First-principles data

At the MACE-MPA-0 (machine-learned potential) level, orthorhombic CdSiO₃ (cadmium metasilicate) (space group Pmn2₁) (under 2 GPa) shows an average volume per atom of 12.8 Å^3/atom. When CdSiO3 (P21/c) at ambient pressure is measured, the volume is 12.62 Å³/atom (293 K, diffraction). At the GGA-PBE level, cubic SmO (space group Fm3̄m) (under 6 GPa) shows an average volume per atom of 15.2 Å^3/atom. Experiment gives SmO (Fm-3m) at ambient pressure a volume of 15.52 Å³/atom (diffraction). According to MACE-MPA-0 (machine-learned potential), monoclinic ZrTaSi₄ (space group P2) has a bulk elastic modulus of 192 GPa. According to DFT-LDA, orthorhombic Sn₂GeSi (space group Pmm2) (ε_biax = +2% in the (001) plane) (remark: without LO-TO splitting) has an ω_max(Γ) of 332 1/cm. At the GGA-PBE level, orthorhombic WMoO₆ (space group Cmcm) (ε_biax = -4.5% in the (001) plane) shows a calculated minimum direct energy gap of 0.432 eV. According to r²SCAN, rhombohedral Hf₄CN₃ (space group R3̄m) has a mass per unit volume of 13.59 g cm⁻³, an avg. NN distance r_NN of 2.259 angstrom, a unit-cell parameter a of 3.213 angstrom, a c of 31.48 angstrom and a minimum distance from Hf to any other atom of 2.257 angstrom. At the GGA-PBE level, orthorhombic Cd₂SeS (space group Pmn2₁) (ε_biax = +0.5% in the (001) plane) (remark: without LO-TO splitting) shows an ω_max(Γ) of 261 1/cm. According to HSE, orthorhombic MnGeS₂ (space group Pmmm) has a net magnetization of 0.00 μ_B/atom. At the GGA-PBE level, rhombohedral PdNi₆ (space group R3̄) (+2.25% shear, axes [11̄00] and [0001]) shows an avg. NN distance r_NN of 2.475 angstrom, a minimum first-shell distance around Pd of 2.551 angstrom and a first-shell Pd bond distance (max.) of 2.586 angstrom. At the vdW-DF level, orthorhombic AuCuMg₂Si₂ (space group F222) shows a calculated E_g of 0.00 eV. According to bond-order (force field), GaAs (gallium(III) arsenide) (ε_biax = +0.75% in the (110) plane) (remark: without LO-TO splitting) has an ω_max(Γ) of 302 1/cm. As measured, unstrained GaAs (F-43m) has a highest zone-centre phonon of 269 cm⁻¹ (far-infrared ellipsometry). According to r²SCAN, tetragonal PbHgSSe (space group P4/mmm) has a mass per unit volume of 8.554 g cm⁻³, an avg. NN distance r_NN of 2.904 angstrom, a unit-cell parameter a of 4.106 angstrom, a c of 5.973 angstrom and an average distance from the Hg site to its 6 nearest neighbors of 2.931 angstrom. According to optB88-vdW, ScInGaN3 (space group Imm2) (+1.2% biaxial strain in the (001) plane) has an average volume per atom of 14.4 Å^3/atom. According to GGA-PBEsol, tetragonal La₂TiScO₆ (space group P4/mmm) has a unit-cell parameter a of 3.969 angstrom, a c of 7.938 angstrom, a mass per unit volume of 6.197 g cm⁻³ and an avg. NN distance r_NN of 2.132 angstrom. At the GGA-PBE level, face-centered cubic rhenium shows an average volume per atom of 15.0 Å^3/atom. In experiments on Re (P63/mmc), the volume is 14.71 Å³/atom (diffraction). According to GGA-PBE, a 2D sheet of HfVTe₄ (remark: doubtful: the average over energy may be far from the value at the Fermi level itself, and can even change the other way) has an average DOS within approximately ±0.2 eV of the Fermi level of 0.503 states/eV per atom. According to GGA-PBEsol, trigonal Cu₂InAlO₄ (space group P3̄m1) has a calculated minimum direct energy gap of 1.163 eV. According to WC, tetragonal Na (sodium) (space group I4/mmm) has an average DOS within approximately ±0.2 eV of the Fermi level of 0.458 states/eV per atom, a mean Fermi speed of 10.68 10⁵ m/s, a G_Hill of 4.15 GPa, a Young's modulus E in the Hill approximation of 10.85 GPa, a C11 of 11.74 GPa and a C12 of 8.85 GPa. In the lab, Na (Im-3m) shows a shear modulus of 2.53 GPa. In the lab, Na (bcc, Im-3m) shows a Young's modulus of 6.8 GPa. At the GGA-PBE level, rhombohedral CuSnF₆ (space group R3̄) shows an average volume per atom of 14.5 Å^3/atom. Experiment gives CuSnF6 (R-3) a volume of 13.12 Å³/atom (diffraction). At the GGA-PBEsol level, trigonal Al₂PAs (space group P3m1) (-1.6% strain applied along the [0001] axis) shows a unit-cell parameter a of 3.947 angstrom, a c of 6.359 angstrom, a mass per unit volume of 3.094 g cm⁻³, an avg. NN distance r_NN of 2.384 angstrom, a minimum first-shell distance around As of 2.428 angstrom and a first-shell As bond distance (max.) of 2.444 angstrom. According to rev-vdW-DF2, Ge2Sb2S5 (space group P-3m1) has a CBM effective mass of 0.22 mₑ. At the SevenNet-l3i5 (machine-learned potential) level, BaSrSnTiO6 (space group Pmm2) shows a bulk elastic modulus of 133 GPa. At the PBE+D3 level, SiO2 (space group Ima2) (remark: doubtful: it relaxed to a cell whose proportions differ from the given one's by over 8%) shows an average volume per atom of 16.8 Å^3/atom. In experiments on SiO2 (P3121), the volume is 12.56 Å³/atom (diffraction). According to GGA-PBE, Ga2AlNSb2 (space group I-4m2) (-1% biaxial strain in the (110) plane) has a (110) out-of-plane strain of 1.164 %. At the PET-OMat-S (machine-learned potential) level, hexagonal BaPbMn₂O₆ (space group P6̄m2) shows a min. optical phonon freq. at Γ (imag. as negative) of -63.85 1/cm. At the GGA-PBE level, La3YN (space group Pm-3m) shows an average volume per atom of 28.7 Å^3/atom. At the PET-OMat-S (machine-learned potential) level, tetragonal HfVO₄ (space group P4̄m2) shows an average volume per atom of 10.5 Å^3/atom. At the GGA-PBEsol level, Ruddlesden–Popper Sr₂FeO₃F (spin-polarized, FM) shows a max. atomic spin moment m_s of 3.409 μB. According to r²SCAN, Tl2CdSe2O6 (space group R-3m) (on the lattice of K2CdSe2O6) (remark: doubtful) has a CBM effective mass of 0.67 mₑ. At the GGA-PBE level, hexagonal Pb₃Si₃N₈ (space group P6̄) shows a mass per unit volume of 6.841 g cm⁻³, an avg. NN distance r_NN of 1.865 angstrom, a unit-cell parameter a of 8.443 angstrom, a c of 3.216 angstrom and an average distance from the Pb site to its 4 nearest neighbors of 2.160 angstrom. At the MACE-MPA-0 (machine-learned potential) level, rhombohedral Bi₂SSeTe (space group R3m) (R3m ordering, 50% unlike pairs) (remark: doubtful: it includes the strain energy of another functional's geometry) shows a ΔE_f of -0.33 eV/atom. According to PET-OMat-S (machine-learned potential), rhombohedral LuNiFeO₄ (space group R3m) has a C44 of 67.35 GPa, a Hill-averaged Poisson ratio of 0.341, a polycrystalline longitudinal sound velocity of 5.715 km s⁻¹, a speed of sound (shear waves, polycrystal) of 2.809 km s⁻¹ and a θ_D^el of 406.8 K.